First-principles data

AgSbAsF12 (space group P1) was studied in HSE06+D3(BJ), where its atomic volume equals 14.2 Å³ per atom.

Within LDA, tetragonal Cs2SeF2Cl4 (space group I4/mmm, #139) (+2.25% [110] uniaxial strain) is found to have an atomic volume of 24.2 Å³ per atom.

rhombohedral Ga2AlIn2N5 (gallium aluminum indium nitride) (space group R3m, #160) was studied in r2SCAN+SOC, where its atomic volume equals 12.8 Å³ per atom.

Within r2SCAN, orthorhombic BaNiSnSb (barium nickel tin antimonide) (space group Cmcm, #63) is found to have an atomic volume of 26.4 Å³ per atom.

Within SevenNet-l3i5 (machine-learned potential), triclinic InGa2AsNSb (space group P1, #1) is found to have an atomic volume of 22.2 Å³ per atom.

Within MACE-MPA-0 (machine-learned potential), Co2FeSi (space group Fm-3m) (-3.6% uniaxial strain along [001]) is found to have an atomic volume of 11.0 Å³ per atom.

Within HSE06, trigonal Ni2CuMg3 intermetallic (space group P-3m1, #164) is found to have an atomic volume of 14.4 Å³ per atom.

monoclinic Mg2Hg4Se5S (space group Cm, #8) (biaxially strained by +0.75% in the (100) plane) was studied in BEEF-vdW, where its atomic volume equals 29.7 Å³ per atom.

Within MS0, tetragonal Ag2ZnSiTe4 (space group I-4, #82) is found to have an atomic volume of 29.3 Å³ per atom.

Within PBEsol, orthorhombic Ti2Cr intermetallic (space group Cmcm, #63) (-1.2% [010] uniaxial strain) is found to have an atomic volume of 14.5 Å³ per atom.

Zn2InHgAl2 (space group P4mm) was studied in PET-OMAD-S (machine-learned potential), where its atomic volume equals 18.6 Å³ per atom.

VO2 (space group Fm-3m) was studied in PBEsol, where its atomic volume equals 8.6 Å³ per atom. In the lab, VO2 (P21/c) shows a volume of 9.79 Å³/atom (diffraction).

Within LDA, cubic ordered CoGa0.5Al0.5 (space group Fm-3m, #225) is found to have an atomic volume of 11.1 Å³ per atom.

tetragonal scandium orthotantalate (ScTaO4) (space group I-4m2, #119) (-2.25% [001] uniaxial strain) was studied in PET-OMAD-S (machine-learned potential), where its atomic volume equals 12.9 Å³ per atom.

2H-barium nickel trioxide was studied in SevenNet-0 (machine-learned potential), where its atomic volume equals 13.6 Å³ per atom. In the lab, BaNiO3 (P63/mmc) shows a volume of 13.20 Å³/atom (diffraction).

orthorhombic In3Ga2P4As (space group Imm2, #44) was studied in HSE06, where its atomic volume equals 24.0 Å³ per atom.

tetragonal ScIrRhSi2 (scandium iridium rhodium silicide) (space group I-4m2, #119) was studied in rSCAN, where its atomic volume equals 15.5 Å³ per atom.

Within EAM (force field), tetragonal CoPd2Ni intermetallic (space group P4/mmm, #123) is found to have an atomic volume of 13.2 Å³ per atom.

hexagonal Zr3In intermetallic (space group P6_3/mmc, #194) was studied in AM05, where its atomic volume equals 21.7 Å³ per atom. Experiment gives Zr3In (Pm-3m) a volume of 22.18 Å³/atom (diffraction).

Within HSEsol, orthorhombic Sc6NiPd2Zn3 intermetallic (space group Cmmm, #65) is found to have an atomic volume of 17.5 Å³ per atom.

Within BLYP+D3(BJ), cubic BeCd3S4 (beryllium cadmium sulfide) (space group P-43m, #215) (biaxially strained by +0.5% in the (001) plane) is found to have an atomic volume of 21.9 Å³ per atom.

Within PET-OMAD-S (machine-learned potential), monoclinic Lu2SbTe (space group C2/m, #12) (remark: doubtful: it relaxed to a cell whose proportions differ from the given one's by over 8%) is found to have an atomic volume of 27.4 Å³ per atom.

Within r2SCAN, tetragonal Y2ScInN4 (yttrium scandium indium nitride) (space group P4mm, #99) (biaxially strained by -1% in the (001) plane) is found to have an atomic volume of 13.3 Å³ per atom.

hexagonal Ru3Zn intermetallic (space group P-6m2, #187) (biaxially strained by +1% in the (10-10) plane) was studied in PBEsol, where its atomic volume equals 13.6 Å³ per atom.